Simulation summary

SevenNet-l3i5 (machine-learned potential) predicts that CaCdGeP2 (P63mc) (+1% uniaxial strain along [11-20]) has a lowest optical phonon at the zone centre (negative if imaginary) of 21.07 cm⁻¹.

LDA gives TiTaCo6 (P4/mmm) (sheared by +3.38% between the [110] and [001] axes) a mean distance to the nearest neighbour of 2.449 Å, a shortest distance from Ta to its first shell of neighbours of 2.489 Å and a longest distance from Ta to its first shell of neighbours of 2.544 Å.

r2SCAN+D3(BJ) gives Ca3Ag3P2As (P-6) a volume of 19.9 Å³/atom.

PBE+U predicts that Ag2ReMoO6 (R-3) has a density of states within about 0.2 eV of the Fermi level of 0.286 states/eV per atom.

PBE gives Ga5AlP5As (Cm) (external pressure of 1.5 GPa) a calculated band gap of 0.63 eV.

LDA predicts that MnSe (manganese selenide) (P4/nmm) (using the FeSe cell parameters) has a net moment of 0.62 μB/atom.

PBEsol predicts that In5As3Sb2 (I-4m2) (remark: doubtful) has a shear modulus (Hill average) of 22.71 GPa, a Young's modulus (Hill average) of 59.13 GPa, an elastic constant C11 of 83.49 GPa, an elastic constant C12 of 26.96 GPa, an elastic constant C13 of 39.27 GPa and an elastic constant C33 of 69.37 GPa.

PBE predicts that Ge2SSe3 (C2) (uniaxial [001] strain of -0.8%) has a volume of 28.5 Å³/atom.

In experiments on NiSi (Pnma) at ambient pressure, the volume is 12.10 Å³/atom (diffraction). PET-OMAD-S (machine-learned potential) gives B31 nickel monosilicide (external pressure of 8 GPa) a volume of 11.3 Å³/atom.

AM05 gives Ni7Ru (Fm-3m) (remark: doubtful) a net moment of 0.47 μB/atom.

PBE gives Ag2ZnO2 (P21/c) (-2% biaxial strain parallel to (100)) a longest distance from O to its first shell of neighbours of 2.266 Å and a strain normal to the (100) plane of 3.436 %.

SevenNet-0 (machine-learned potential) predicts that In4Al2AsSb5 (P3m1) (remark: without LO-TO splitting) has a top optical phonon of 276 cm-1.

PBE+D3(BJ) gives B4 magnesium selenide a volume of 26.4 Å³/atom.

As measured, BiPd (P63/mmc) has a volume of 22.04 Å³/atom (diffraction). PBE gives BiPd (P21/c) a volume of 21.9 Å³/atom.

LDA gives ScTlS2 (P63/mmc) (+2% biaxial strain in the (10-10) plane) a volume of 21.9 Å³/atom.

As measured, TaHfC2 (alloy, Fm-3m) has a Young's modulus of 523.8 GPa. PET-OMat-S (machine-learned potential) predicts that TaHfC2 (P-6m2) has a shear modulus (Hill average) of 76.17 GPa, a Young's modulus (Hill average) of 204.7 GPa, an elastic constant C11 of 279.9 GPa, an elastic constant C12 of 232.6 GPa, an elastic constant C13 of 102.2 GPa and an elastic constant C33 of 546.4 GPa.

PBE predicts that SnGeO4 (Cmmm) has a lowest optical phonon at the zone centre (negative if imaginary) of 120.3 cm⁻¹.

PW91 predicts that In (indium) (Fm-3m) has a density of states within about 0.2 eV of the Fermi level of 0.469 states/eV per atom, a mean Fermi velocity of 13.97 10⁵ m/s, an elastic constant C11 of 35.67 GPa, an elastic constant C12 of 35.44 GPa and an elastic constant C44 of 7.43 GPa.

SCAN predicts that HfZr2GeO8 (Amm2) (remark: doubtful) has a hole mass (harmonic mean over directions) of 1.613 m_e.

PBE gives HfZrSiGeO8 (I-4m2) (+2.4% biaxial strain parallel to (001)) a mean electron mass of 2.15 m_e.

PBEsol gives RuNiGaAl (P4mm) (-3% biaxial strain parallel to (001)) a calculated band gap of 0.00 eV.

PBE predicts that Ba2ZrTiSe6 (Pmm2) (at 1.5 GPa) has a longest distance from Zr to its first shell of neighbours of 2.672 Å and a change in volume of -2.616 %.

LDA gives NiCuIn (P3m1) an energy of formation of -0.06 eV/atom.

PBEsol predicts that Mg2TlAlCl8 (Cmmm) (external pressure of 1 GPa) has a mean electron mass of 0.55 m_e.